DFT results

otavite (CdCO3) in R-3c
functional: DFT (PBEsol)
Hill-averaged shear modulus G<sub>H</sub>: 35.05 GPa
aggregate Young's modulus Y (VRH): 94.46 GPa
elastic constant C<sub>11</sub>: 189.6 GPa
elastic constant C<sub>12</sub>: 99.27 GPa
elastic constant C<sub>13</sub>: 78.94 GPa
elastic constant C<sub>33</sub>: 101.7 GPa

B1 yttrium monosulfide, -0.8% biaxial strain in the (001) plane
functional: rev-vdW-DF2
cell volume per atom: 20.5 Å³/atom
experimental value: unstrained YS (Fm-3m): volume 20.65 Å³/atom (diffraction)

body-centered cubic potassium metal, at 1 GPa
functional: r2SCAN meta-GGA
DOS within ~0.2 eV of E<sub>F</sub>: 0.651 states/eV per atom
average Fermi velocity: 9.058 10⁵ m/s
direction-averaged Drude plasma frequency: 4.547 eV
orientation-averaged ρλ product: 20.22 10⁻¹⁶ Ω m²
experimental value: K (Im-3m) at ambient pressure: plasma energy 3.84 eV (300 K, extrapolated from infrared, Drude fit from infrared)

tetragonal Sc-Ag compound ScAg<sub>2</sub> in I4/mmm
functional: DFT (PBEsol)
elastic constant C<sub>13</sub>: 74.58 GPa
elastic constant C<sub>33</sub>: 185.3 GPa
elastic constant C<sub>44</sub>: 55.55 GPa
Poisson's ratio (Hill): 0.324

hexagonal tantalum molybdenum nitride (TaMoN<sub>2</sub>) in P-6m2
functional: DFT (PBEsol)
elastic-constant Debye temperature T<sub>D</sub>: 614.1 K

rocksalt scandium monosulfide in Fm-3m, +3% biaxial strain in the (111) plane
functional: DFT (PBEsol)
ρλ perpendicular to the c-axis: 9.059 10⁻¹⁶ Ω m²
ρ × λ parallel to the c axis: 8.909 10⁻¹⁶ Ω m²
elastic strain energy: 14.55 meV per atom
mean biaxial stress (tension positive): 4.411 GPa

rhombohedral AlBNSb in R3m
functional: DFT-LDA
DOS within ~0.2 eV of E<sub>F</sub>: 0.155 states/eV per atom
average Fermi velocity: 5.349 10⁵ m/s
Hill-averaged shear modulus G<sub>H</sub>: 60.03 GPa
aggregate Young's modulus Y (VRH): 154.5 GPa
elastic constant C<sub>11</sub>: 226.1 GPa
elastic constant C<sub>12</sub>: 66.79 GPa

alpha-magnesium metal
functional: DFT (PBEsol)
cell volume per atom: 22.5 Å³/atom
experimental value: volume 23.79 Å³/atom (diffraction)